With r2SCAN, we obtain for a C-for-N substitution (C_N) (site 2 of 2) in Sc5ZrN6 (space group C2/m) (1 in 18) a density of states N(E) averaged over approximately E_F ± 0.4 eV of 0.098 states/eV per atom.
With SCAN+rVV10, we obtain for a neutral Al-on-P antisite in Al4PAs3 (space group I-42m) (64-atom cell) a calculated largest energy gap near the Fermi level of 0.388 eV and a calculated highest occupied to lowest unoccupied eigenvalue gap of 0.000 eV.
With r2SCAN, we obtain for a Ga-for-Al substitution (Ga_Al) in TiMo5Al2 (space group R-3m) (1 in 8) a length of lattice vector a of 4.432 angstrom, a c lattice constant of 21.69 angstrom, a mean dopant-site bond length (CN = 14) of 2.896 angstrom and a relative change in volume per atom of -0.075 %.
With PET-OMat-S (machine-learned potential), we obtain for the (001) surface of La2PdAs (space group Cmcm) (4.4 Å film) an E_surf of 0.88 J/m².
With PBEsol, we obtain for In substituting for Si in CdSnSiO5 (space group C2/c) (1 in 4) a net μ_spin per cell of 1 Bohr magnetons and a largest on-site spin moment of 0.226 Bohr magnetons.
Calculations on a Mo-for-W substitution (Mo_W) in VWCr2 (space group P4/mmm) (1 in 8) with LDA yield a density of states N(E) averaged over approximately E_F ± 0.4 eV of 0.634 states/eV per atom.
With PBEsol, we obtain for a neutral V interstitial in BaInVF6 (space group P3m1) (27-atom cell) a net μ_spin per cell of 11 Bohr magnetons and a largest on-site spin moment of 2.135 Bohr magnetons.
Calculations on NbW4AlN6 (space group P3m1) with PBEsol yield a density of states N(E) averaged over approximately E_F ± 0.4 eV of 0.596 states/eV per atom.
With r2SCAN+rVV10, we obtain for a Bi-for-Se substitution (Bi_Se) (site 7 of 10) in ZrSnPt3Se10 (space group P3m1) (1 in 30) a density of states N(E) averaged over approximately E_F ± 0.4 eV of 0.182 states/eV per atom.
Calculations on the YTi2Co2(100) surface (space group I4/mmm) (16.4 Å film) with HSE06 yield a density of states N(E) averaged over approximately E_F ± 0.2 eV of 0.634 states/eV per atom.
With HSE06+D3(BJ), we obtain for a neutral Mg antisite on the Sn site (Mg_Sn) in MgSn2O3 (space group Pmmn) (24-atom cell) a calculated largest energy gap near the Fermi level of 1.975 eV and a calculated highest occupied to lowest unoccupied eigenvalue gap of 1.975 eV.
Calculations on a Pb-for-Sb substitution (Pb_Sb) (3-fold site) in a sheet of Sc2Sb2Se3Te3 (12.5% Pb) with v2-sregTM (remark: doubtful) yield a work function of 5.09 eV.
Calculations on Pt substituting for Pd in Heusler TiPd2Sn (space group Fm-3m) (1 in 16) with PBEsol yield a density of states N(E) averaged over approximately E_F ± 0.4 eV of 0.671 states/eV per atom.
Calculations on Bi2OS2 (space group Cmc2_1) with HSE06 yield a calculated largest energy gap near the Fermi level of 2.047 eV and a calculated highest occupied to lowest unoccupied eigenvalue gap of 2.047 eV. Measurements on Bi2OS2 (P4/nmm) find an optical gap of 0.99 eV (from a Tauc plot that assumes a direct transition, at an unstated temperature, by diffuse reflectance, on a powder).
Calculations on Pd8Cu3 (space group C2/m) with PBEsol (remark: without LO-TO splitting) yield a highest phonon wavenumber at q = 0 (without LO–TO splitting) of 231 cm^-1.
Calculations on a Cl-for-Se substitution (Cl_Se) in 2H-niobium diselenide (1 in 16) with r2SCAN (remark: doubtful: it includes the strain energy of another functional's geometry) yield an energy of substitution of -1.11 eV.
Calculations on Cd4S2TeSe (space group I-4) with r2SCAN yield a V/N of 28.5 Å3/atom.
With r2SCAN+rVV10, we obtain for a neutral native As interstitial (As_i) in Y5Ni2As (space group Fmmm) (32-atom cell) a density of states N(E) averaged over approximately E_F ± 0.4 eV of 0.794 states/eV per atom.
With DD-PBE0, we obtain for a neutral O vacancy in Cs5AgO2Te (space group P4/mmm) (36-atom cell) (remark: doubtful) a calculated largest energy gap near the Fermi level of 1.902 eV.
Calculations on the Ba2GeO2Te2(010) surface (space group P2_1/m) (12.8 Å film) with HSE06 yield an ionisation energy of 5.49 eV.
Calculations on a Ga-for-Sn substitution (Ga_Sn) in TaSn2S4Se2 (space group P-3m1) (1 in 8) with MS-B86bl yield a density of states N(E) averaged over approximately E_F ± 0.4 eV of 0.328 states/eV per atom.
Calculations on a Lu-for-Y substitution (Lu_Y) in YCu3Al2 (space group Cmcm) (1 in 4) with r2SCAN yield an energy of substitution of 0.30 eV.
Calculations on Zr4CuC2N (space group R-3m) with MACE-MPA-0 (machine-learned potential) yield an elastic stiffness coefficient c44 of 80.50 GPa, a Poisson's ratio (Voigt–Reuss–Hill average) of 0.257, a longitudinal acoustic velocity (polycrystalline average) of 6.441 km/s, a polycrystalline transverse sound velocity of 3.682 km/s and a Debye temperature from elastic wave velocities of 502.0 K.
With PET-OMat-S (machine-learned potential), we obtain for a Sm-for-Y substitution (Sm_Y) in Y2C3N6 (space group C2/m) (1 in 6) an energy of substitution of 0.17 eV.
With r2SCAN, we obtain for a neutral Hf antisite on the Sc site (Hf_Sc) in ScHf4In5 (space group P4/mmm) (40-atom cell) a density of states N(E) averaged over approximately E_F ± 0.4 eV of 0.610 states/eV per atom.
Calculations on the Pd3AuSn6(11-20) surface (space group R-3m) (4.4 Å film) with rev-vdW-DF2 yield a work function of 4.47 eV.
With r2SCAN, we obtain for a neutral La-site vacancy (V_La) (next to 14 Ga and 2 Mg) in Mg2La3Ga9 (space group C2/m) (28-atom cell) a density of states N(E) averaged over approximately E_F ± 0.4 eV of 0.365 states/eV per atom.
With HSE06, we obtain for a neutral Al-on-Sn antisite in Pt9AlSn2 (space group P4/mmm) (24-atom cell) a density of states N(E) averaged over approximately E_F ± 0.4 eV of 0.395 states/eV per atom.
With optB88-vdW, we obtain for the CaPdAuAg(100) surface (space group I-4m2) (8.3 Å film) a calculated E_gap of 0.00 eV.
With rVV10, we obtain for a neutral Cu interstitial (Cu_i) in PbCdBr2I2 (space group C2/m) (36-atom cell, from the pure elements) an energy of formation of 1.77 eV.
With HISS, we obtain for the Rb2PdF3Br(110) surface (space group Amm2) (7.2 Å film) (remark: doubtful: it includes the strain energy of another functional's geometry) an E_surf of 0.18 J/m².
Calculations on ZrNi2Sn (space group Fm-3m) with PBEsol yield a density of states N(E) averaged over approximately E_F ± 0.2 eV of 0.574 states/eV per atom and a ⟨v_F⟩ of 3.675 10⁵ m/s.